Computed values

## Co1 F3 Rb1 [No. 221], based on the r²SCAN + U crystal structure
r²SCAN+U with independent particles and G0W0's gap results
ε_inf: 2.31
experiment: electronic permittivity = 2.18 (infrared reflectivity fit)

## H2 O7 Ti3 [No. 12]
r²SCAN0 results
formation energy per atom: -2.7 eV atom⁻¹